Computed values

Task: estimate the QSGW result for SrSc2HfO6 (space group R-3, No. 148).
Answer: computed energy gap 7.72 eV

Task: estimate the r²SCAN+rVV10 result for rhombohedral Bi2Te3 (space group R-3m, No. 166).
Answer: atomic volume 35.0 Å^3/atom
Experiment gives it a volume of 33.95 Å³/atom (diffraction).

Task: estimate the PBEsol result for CsLaSSe (space group R3m, No. 160).
Answer: E_form -1.85 eV atom⁻¹

Q: What does PET-MAD-S 1.6+D3(BJ) (machine-learned potential) give for ScGe2TaO6 (space group Amm2)?
A: The G_Hill is 37.21 GPa, the Young's modulus (Voigt–Reuss–Hill average) is 100.2 GPa, the Voigt-Reuss-Hill Poisson ratio ν_VRH is 0.347, the polycrystalline P-wave velocity is 5.212 km s⁻¹, the transverse sound velocity v_t of the polycrystalline aggregate is 2.522 km s⁻¹ and the Debye temperature Θ_D from the average sound velocity is 356.5 K.

Task: estimate the PBEsol result for Pb2CrSbO6 (space group C2/m, No. 12).
Answer: softest optical mode frequency at q = 0 (negative if unstable) 45.48 cm⁻¹

Q: What does optB86b-vdW give for V4ZnAlC2 (space group P-6m2, No. 187)?
A: The DOS near E_F (about ±0.2 eV) is 0.596 states/eV per atom.

Task: estimate the r²SCAN result for Sn2C3 (space group I-4m2, No. 119).
Answer: atomic volume 13.9 Å^3/atom

Task: estimate the PET-OMat-S (machine-learned potential) result for Sc2InN3 (space group P-3m1, No. 164) (+1% [0001] uniaxial strain).
Answer: atomic volume 12.1 Å^3/atom

Q: What does SevenNet-0 (machine-learned potential) give for Sn4SSe2Te (space group P2/m) (remark: without LO-TO splitting)?
A: The top zone-centre optical mode is 172 cm⁻¹.

Task: estimate the PET-OMAD-S (machine-learned potential) result for NbZn2Ag (space group P4/mmm) (remark: without LO-TO splitting).
Answer: top zone-centre optical mode 222 cm⁻¹

Q: What does r²SCAN+D3(BJ) give for Ba3GeS4O (space group R3m, No. 160) (remark: doubtful)?
A: The hole effective mass m_h* harmonically averaged over directions is 1.584 m_0.

Q: What does r²SCAN give for Sc2Te3 (space group P2_1/m, No. 11)?
A: The hole effective mass m_h* harmonically averaged over directions is 0.244 m_0.

Q: What does PET-OMAD-S (machine-learned potential) give for LuScIn4S8 (space group C2/m, No. 12) ((010) plane strained biaxially by -3%, remaining dimensions unchanged)?
A: The E_strained − E_unstrained is 18.27 meV per atom and the mean in-plane stress (negative in compression) is -4.401 GPa.

Q: What does PET-OMat-S (machine-learned potential) give for Mg2PtRhCu4 (space group I4/mmm)?
A: The transverse sound velocity v_t of the polycrystalline aggregate is 2.466 km s⁻¹ and the Debye temperature Θ_D from the average sound velocity is 342.4 K.

Q: What does r²SCAN give for Hf2ZrGeO8 (space group C222, No. 21)?
A: The computed min. direct gap is 4.566 eV.

Task: estimate the PET-OMat-S (machine-learned potential) result for EuMg6In2 (space group P4/mmm, No. 123).
Answer: softest optical mode frequency at q = 0 (negative if unstable) 54.66 cm⁻¹